Computed values

Formula; Symmetry; Theory; Remark; Result; experimental value
rhombohedral Ag1 C4 Rb3; R-3m; DD-r2SCANH with spin-orbit coupling; -; computed energy gap 5.57 eV; -
Pd6Al2Ge; P-62m; DFT (r2SCAN); -; "shear modulus μ 38.5 GPa; Young modulus 107 GPa"; -
monoclinic Ge1 Li3 O5 V1; P21/m; a learned potential, on a structure that the potential relaxed and DFT didn't; -; "mean atomic volume of the structure optimised with a machine-learned potential and not with DFT 8.57 Å^3/atom; E_f (MLIP energy and geometry, not DFT-relaxed) -2.313 eV atom⁻¹; ΔE_MLIP vs. competing phases (MLIP-relaxed, not DFT-relaxed) 87 meV/atom"; -
cubic Ga6 Mn1 Sc2; Fm-3m; DFT (r2SCAN); -; average volume per atom 17.1 Å^3/atom; -
orthorhombic Al2 La1 Os1; Cmcm; DFT (r2SCAN); -; net magnetization 0.00 μB per atom; -
monoclinic Fe1 Ge1 K1 O4; Cc; r2SCAN+U; -; net magnetization 0.00 μB per atom; -
monoclinic As1 Au1 Si1; Cc; r2SCAN+rVV10; -; "calculated density 8.20 g cm⁻³; energy relative to competing phases -81 meV/atom; cohesive energy of the solid 4.05 eV atom⁻¹"; -
trigonal ytterbium oxyselenide; P-3m1; DFT (r2SCAN); the magnetic order is undecided; net magnetization 0.36 μB per atom; -
monoclinic Hf1 I5 Na1; C2; DFT (r2SCAN); -; formation energy per atom -1.16 eV atom⁻¹; -
rhombohedral Co3 Ir1 O6; R3; r2SCAN+U; -; formation energy per atom -1.11 eV atom⁻¹; -
monoclinic Ge2 S5 Sr1; Cm; DFT (r2SCAN); -; formation energy per atom -0.87 eV atom⁻¹; -
SrI2; Pnma; r2SCAN+rVV10; -; formation energy per atom -1.94 eV atom⁻¹; SrI2 (Pbca): formation enthalpy -135.5 kcal/mol, or -1.959 eV/atom (298 K)
trigonal Na2 P2 Th1; P-3m1; r2SCAN+rVV10; -; average volume per atom 24.3 Å^3/atom; -
monoclinic Br3 Gd8 O8; C2/m; r2SCAN+rVV10; -; "max. atomic moment 6.91 μB; Js 0.00 T; energy advantage of parallel spin alignment over the best alternative arrangement -8 meV per magnetic atom"; -
monoclinic Ag8 Cl24 K1 Mn4; C2/m; r2SCAN+U+rVV10; the magnetic order is undecided; net magnetization 0.00 μB per atom; -
hexagonal cesium lead bromide; P63/mmc; r2SCAN+rVV10; -; average volume per atom 38.8 Å^3/atom; CsPbBr3 (Pnma): volume 39.83 Å³/atom (diffraction)
Sr3TaO4(PO4); R3m; r2SCAN+rVV10; -; computed energy gap 5.40 eV; -
tetragonal Fe2 Mn1 S4; I-42m; r2SCAN+rVV10; -; average volume per atom 20.4 Å^3/atom; -
monoclinic Fe4 O9 Ta2; C2; r2SCAN+U; -; computed energy gap 2.43 eV; -
tetragonal Al2 Ca1 Ga2; I4/mmm; DFT-PBE; -; average volume per atom 20.2 Å^3/atom; volume 20.16 Å³/atom (diffraction)
4H-BaSrMn2O6; -; r2SCAN+U; -; "max. atomic moment 2.55 μB; energy advantage of parallel spin alignment over the best alternative arrangement -63.5 meV per magnetic atom"; -
orthorhombic Ga1 Li4 Si1 Y2; Pmma; DFT-PBE; -; formation energy per atom -0.36 eV atom⁻¹; -
titanium dioxide-II; -; DFT-PBE; -; computed energy gap 2.62 eV; TiO2 (Pbcn): band gap 3.18 eV (powder, nanostructure, valence-loss EELS and UV-VIS diffuse reflectance)
LiVTe2; P-3m1; DFT (r2SCAN); -; formation energy per atom -0.78 eV atom⁻¹; -